First-principles data

Crystal  Symmetry  Method  Remark  Formation energy [eV/atom]  experiment
caesium nitrate  P3_1  HSE06 hybrid DFT  -  -0.98  formation enthalpy = -1.0244 eV/atom (298 K)
defect chalcopyrite mercury gallium sulfide  -  r²SCAN+rVV10, corrected for spin-orbit coupling  -  -0.68  -
HoAu2  I4/mmm  PET-OMat (a learned potential that was trained on PBE), at its own relaxed structure and not DFT's  -  -0.90  -
NiB  Cmcm  revPBE+D3  -  -0.31  formation enthalpy = -46.4 kJ/mol (orthorhombic, 298 K)
strontium gallium sulfide  Fddd  B3LYP  -  -1.36  -
alamosite (lead(II) metasilicate)  -  PBE0  -  -2.24  formation enthalpy = -273.83 kcal/mol (alamosite)
fluorite calcium difluoride  -  PBE0  -  -4.10  formation enthalpy = -1219.6 kJ/mol (fluorite, 298 K)
tetragonal Nb5Ge3  -  BEEF-vdW, with its ensemble's spread  -  -0.46  -
YAu3  Pmmn  r²SCANh  -  -0.75  -
Ba2GdInTe5  Cmc2_1  optB86b-vdW  -  -1.35  -
olivine dicobalt silicate  -  r²SCAN+D3  D3 may have made this false  -1.94  formation enthalpy = -1406.7 kJ/mol (olivine, 298.15 K)
rhombohedral cesium trichlorogermanate  -  r2SCAN meta-GGA  -  -1.53  -
Mg10Si3O14(OH)4  Pnn2  SCAN  -  -2.75  Mg10Si3O14(OH)4 (superhydrous B, Pnnm): formation enthalpy = -9328 kJ/mol (298 K, drop-solution calorimetry)
B2 ZrIr  -  r2SCAN meta-GGA  -  -0.86  -
chalcopyrite CuGaTe2  I-42d  revPBE+D3  -  -0.15  formation enthalpy = -0.4358 eV/atom
dimercury difluoride  I4/mmm  PET-OMat (a learned potential that was trained on PBE), at its own relaxed structure and not DFT's  -  -1.18  formation enthalpy = -242.7 kJ/mol (tetragonal, 298 K)
orthorhombic OsB2  Pmmn  B3LYP  -  -0.21  -
perovskite BaZrS3  Pnma  MS2  -  -2.02  -
Rb5Li6B11O22  C2  optB86b-vdW  -  -2.46  -
hexagonal Pd2Ge  P-62m  vdW-DF2  -  -0.34  -
alpha-zirconium tungstate  -  BLYP  -  -2.72  -
L12 TaRh3  Pm-3m  r2SCAN meta-GGA  -  -0.65  -
Heusler Co2FeGe  Fm-3m  r²SCAN0  -  -0.28  formation enthalpy = -46.39 kJ/mol, or -0.1202 eV/atom (powder, 298 K, high-temperature direct synthesis calorimetry)
half-Heusler hafnium nickel stannide  -  DFT-LDA  -  -0.71  -